Computed values

compound; symmetry; method; remark; result; experimental value
alpha-Sb2O3; -; r2SCAN with independent particles and HSE06's gap, where absorption reaches 1 per μm; by direct transitions alone, 0.17 eV above the indirect gap; photon energy at which absorption reaches 1 per μm 4.51 eV; -
KAuS5; Ibam; r2SCAN+rVV10; -; volume 24 Å³ per atom; volume 24.59 Å³/atom (diffraction)